SrBr2 in Fm-3m, on the lattice of SrCl2
functional: hybrid DFT (HSE06)
calculated energy gap: 5.34 eV

orthorhombic Al2GaN3 in Immm, #71
functional: vdW-DF-cx
calculated energy gap: 2.72 eV
observed: Al2GaN3 (alloy, P63mc): band gap = 4.87 eV (film, optical transmittance and reflectance)

cubic perovskite LiBaF3
functional: rev-vdW-DF2
calculated energy gap: 6.69 eV
observed: band gap = 9.8 eV

zinc-blende GaP, biaxially strained by -1.2% in the (001) plane
functional: GW (G0W0 from PBE)
calculated energy gap: 1.94 eV
observed: unstrained GaP (F-43m): band gap = 2.26 eV (300 K)

zinc-blende ZnO, (001) in-plane biaxial strain of +1.5%, no out-of-plane cell relaxation
functional: RPBE
calculated energy gap: 0.60 eV
observed: unstrained ZnO (zinc blende, F-43m): band gap = 3.27 eV

trigonal SrSn2Si2 in P-3m1, #164
functional: DFT-PBE
calculated energy gap: 0.00 eV

cubic AlP, biaxially strained by -2% in the (001) plane
functional: GW (G0W0 from PBE)
calculated energy gap: 2.17 eV
observed: unstrained AlP (F-43m): band gap = 2.45 eV (300 K, indirect)

O3-NaCoO2 in R-3m, #166
functional: B3LYP
calculated energy gap: 4.17 eV

tetragonal LaRh2B2C in I4/mmm, #139
functional: BLYP
calculated energy gap: 0.00 eV

tetragonal K2BrF in P4/mmm, #123
functional: HSE06@PBE
calculated energy gap: 6.15 eV

rosiaite (PbSb2O6), biaxially strained by +2% in the (0001) plane
functional: DFT-PBEsol
calculated energy gap: 1.62 eV
observed: PbSb2O6 (P-31m): optical gap = 3.54 eV (taking the edge as indirect, at an unstated temperature, by diffuse reflectance, on a powder)

monoclinic Cu3AlGa2O6 in C2/m, #12
functional: r2SCANh
calculated energy gap: 2.50 eV

Na2PtH4 in I4/mmm, +1% biaxial strain in the (001) plane
functional: hybrid DFT (HSE06)
calculated energy gap: 3.26 eV

rhombohedral ordered AlSe0.5S0.5 in R3m, #160, at the lattice parameters of Ga2SeS
functional: HSE06@PBE
calculated energy gap: 1.80 eV

trigonal Al3PAs2 in P3m1, #156, biaxially strained by +2% in the (10-10) plane
functional: GW (G0W0 from PBE)
calculated energy gap: 1.75 eV

AlB2-type ZrB2 in P6/mmm, +1% biaxial strain in the (10-10) plane, other dimensions held
functional: DFT-PBEsol
calculated energy gap: 0.00 eV